When Cd2Zn3S4Se [I-4m2] is calculated with DFT-HSE06, the formation energy is -0.9 eV/atom.
When CaZn [P4/mmm, No. 123] (on the lattice of EuZn) is calculated with LDA+U, the density of states within about 0.4 eV of the Fermi level is 0.691 states/eV per atom.
We ran optB88-vdW on δ-Pd2Al3 [P-3m1, No. 164] (at 1.5 GPa) and found that its calculated band gap is 0.0 eV.
We ran HSE06+BSE on InCl2Br [Cm, No. 8] and found that its binding energy of the lowest direct exciton is 1.118 eV, its energy of the lowest bright exciton is 3.390 eV and its refractive index at 589 nm with excitons is 2.004.
When Zr4PdAg [P4/mmm, No. 123] is calculated with HISS, the density of states within about 0.2 eV of the Fermi level is 0.394 states/eV per atom.
We ran DFT-r2SCAN on Sr3CuAg2As3 [R32] (-3% biaxial strain in the (10-10) plane) and found that its volume is 23 Å³/atom.
We ran HSE12s on Li4AgCl5 [R3m] (-2% uniaxial strain along [1-100]) and found that its calculated smallest direct gap is 4.391 eV.
We ran DFT-PBEsol on Rb4HgP2 [R-3m] and found that its electron effective mass is 0.28 m_e.
We ran DSH on RbKAuAs [P21/m, No. 11] and found that its calculated band gap is 2.0 eV.
We ran DFT-r2SCAN on ZrNbAs2 [P-6m2, No. 187] and found that its density is 7.184 g/cm³, its mean distance to the nearest neighbour is 2.642 Å, its lattice constant a is 3.790 Å, its lattice constant c is 12.41 Å and its mean distance from the Nb site to its 6 nearest neighbours is 2.651 Å.
When BaPt4Cd [F-43m] (+2% biaxial strain in the (001) plane) is calculated with r²SCAN-L, the density of states within about 0.2 eV of the Fermi level is 0.747 states/eV per atom, the energy relative to the unstrained cell is 6.971 meV/atom and the mean in-plane stress, positive in tension is 2.711 GPa.
We ran PET-OMAD-S (machine-learned potential) on HgTl2PbCl4 [C2/m, No. 12] and found that its bulk modulus is 19 GPa.
We ran optB86b-vdW on HfMo2Se5Te [Cm] and found that its density of states within about 0.2 eV of the Fermi level is 0.294 states/eV per atom.
When LuCoC2 [Amm2, No. 38] is calculated with DFT-HSE06, the calculated band gap is 0.0 eV. When it is measured, the band gap is 0 eV (a metal, no gap).
When W2O2I5Br3 [P1] is calculated with r²SCAN+rVV10, the mean distance from I to its nearest neighbour is 2.689 Å.
We ran LAK on NiIn4 [Pm-3m, No. 221] and found that its calculated band gap is 0.0 eV.